Simulation summary

DFT (PBE) predicts that Ti<sub>3</sub>Ni [Pm-3n, no. 223] has an atomic volume of 15.1 A^3/atom.
r2SCAN+rVV10 predicts that Cs<sub>4</sub>AgI<sub>3</sub> [Pm-3m, no. 221] has an atomic volume of 55.7 A^3/atom.
r2SCAN meta-GGA gives GdMgPd<sub>2</sub> [Fm-3m, no. 225] an atomic volume of 19.3 A^3/atom.
r2SCAN meta-GGA gives Ni12H [P-3m1] an atomic volume of 9.9 A^3/atom.
r2SCAN+rVV10 gives AgLuF<sub>4</sub> [I4<sub>1</sub>/amd, no. 141] an atomic volume of 13.5 A^3/atom.
r2SCAN meta-GGA gives antiperovskite Co<sub>3</sub>SnC an atomic volume of 11.2 A^3/atom.
r2SCAN+rVV10 gives K<sub>4</sub>MnO<sub>3</sub>I<sub>2</sub> [C2/m, no. 12] an atomic volume of 29.7 A^3/atom.
r2SCAN+U predicts that Cs<sub>2</sub>MnI<sub>6</sub> [Fm-3m, no. 225] has an atomic volume of 42.5 A^3/atom.
r2SCAN+D4 gives (CNCl)(CCl<sub>4</sub>) [P3m1, no. 156] an atomic volume of 27.1 A^3/atom.
rev-vdW-DF2 gives GeBrCl [P4mm, no. 99] an atomic volume of 30.0 A^3/atom.
r2SCAN+rVV10 predicts that Cu<sub>2</sub>O(SO<sub>4</sub>) [P-1, no. 2] has an atomic volume of 11.6 A^3/atom. When Cu2O(SO4) (C2/m) is measured, the volume is 11.94 Å³/atom (diffraction).
r2SCAN+rVV10 predicts that Ra<sub>2</sub>SbI [R-3m, no. 166] has an atomic volume of 49.2 A^3/atom.
r2SCAN meta-GGA predicts that BeF<sub>2</sub> [I4<sub>1</sub>32, no. 214] has an atomic volume of 23.4 A^3/atom. In experiments on BeF2 (P6222), the volume is 12.43 Å³/atom (diffraction).
r2SCAN meta-GGA predicts that Co<sub>8</sub>Ni<sub>3</sub>Cu<sub>3</sub> [P4/mmm, no. 123] has an atomic volume of 10.9 A^3/atom.
r2SCAN+rVV10 gives Ag<sub>3</sub>VO<sub>4</sub> [R3m, no. 160] an atomic volume of 13.5 A^3/atom. Experiment gives Ag3VO4 (C2/c) a volume of 14.58 Å³/atom (100 K, diffraction).
r2SCAN+rVV10 predicts that VOF3 [P21/c] has an atomic volume of 12.7 A^3/atom. Experiment gives VOF3 (P21/c) a volume of 13.02 Å³/atom (183 K, diffraction).